Simulation summary

Pd2GeSi (P21/m) by DFT (PBE) (remark: doubtful: it includes the strain energy of another functional's geometry) -> formation energy -0.47 eV/atom
MoAsI (Pnma), at 4 GPa by PBE+D3(BJ) -> lattice constant a 6.226 Å, lattice constant b 3.360 Å, lattice constant c 12.02 Å, density 7.864 g/cm³, mean distance to the nearest neighbour 2.609 Å, shortest distance from Mo to its first shell of neighbours 2.561 Å
CePtSi2 (Cmcm), -0.5% biaxial strain parallel to (100) by CHGNet 0.3.0 (machine-learned potential) -> volume 18.7 Å³/atom; vs experiment: unstrained CePtSi2 (Cmcm): volume = 18.99 Å³/atom (diffraction)
tungsten trioxide (Pm-3m), -0.5% biaxial strain parallel to (001) by DFT (PBEsol) -> energy relative to the unstrained cell 1.629 meV/atom, mean in-plane stress, positive in tension -3.517 GPa
InGa2AlAs4 (P-4m2), -2.4% uniaxial strain along [100] by DFT (PBEsol) -> volume 23.7 Å³/atom
TiVSnS6, sheet, +1% biaxial strain in its plane by DFT (r2SCAN) -> work function 6.14 eV
Ag3Cu2NiSn2 (R3m) by WC -> density of states within about 0.2 eV of the Fermi level 0.365 states/eV per atom
ordered W0.5Mo0.5S2 (R3m), +1.2% biaxial strain parallel to (0001) by PBE+D3(BJ) -> lattice constant a 3.193 Å, lattice constant c 35.85 Å, density 6.423 g/cm³, mean distance to the nearest neighbour 2.411 Å, shortest distance from S to its first shell of neighbours 2.407 Å, longest distance from S to its first shell of neighbours 2.415 Å